| formula | space group | functional | result | measured |
|---|---|---|---|---|
| Br₂Mg | P3̄m1 | r2SCAN-L | volume 27 Å³ per atom | - |
| layered LiO₂V | R3̄m | r²SCAN | lattice constant a 2.892 Å; lattice constant c 14.563 Å | a = 2.83, c = 14.87 Å (O3) |
| ISbSe | Pnma | PBE+D3 | volume 31 Å³ per atom | volume 31.15 Å³/atom (diffraction) |
| CSTi₂ MAX phase | - | RPBE | lattice constant a 3.227 Å; lattice constant c 11.338 Å | a = 3.205, c = 11.19 Å (300 K, powder XRD) |
| FeNbSb half-Heusler | - | PBE+U | lattice constant a 5.947 Å | a = 5.949 Å (polycrystal, 95.1% dense, X-ray diffraction) |
| CrB-type NiPr | - | MACE-MPA-0 (a learned potential that was trained on PBE), at its own relaxed structure and not DFT's | energy of formation -0.3 eV per atom | formation enthalpy -56.2 kJ/mol, or -0.291 eV per atom (by direct synthesis calorimetry) |
| rock-salt SeSr | Fm3̄m | RPBE | highest phonon at Γ with LO-TO splitting 188 cm⁻¹; LO phonon at Γ 188 cm⁻¹ | zone-centre LO phonon 201 cm⁻¹ |
| cubic EuF₂ | - | AM05 | TO phonon at Γ 161 cm⁻¹ | zone-centre TO phonon 203 cm⁻¹ (fluorite, 80 K) |
| chrysoberyl (Al₂BeO₄) | - | HSE06+D3 | volume 8 Å³ per atom | volume 8.14 Å³/atom (diffraction) |
| defect chalcopyrite Ga₂HgS₄ | - | vdW-DF2 | lattice constant a 5.783 Å; lattice constant c 10.595 Å | a = 5.507, c = 10.23 Å (tetragonal) |
| AlB2-type B₂Mg | P6/mmm | SCAN | lattice constant a 3.062 Å; lattice constant c 3.491 Å | a = 3.085, c = 3.522 Å (hexagonal AlB2-type, 300 K, single-crystal x-ray diffraction) |
| Al₃CeNi₂ | P6/mmm | HSE06+D3 | lattice constant a 5.253 Å; lattice constant c 3.956 Å | a = 5.329, c = 4.052 Å (polycrystal, powder X-ray diffraction) |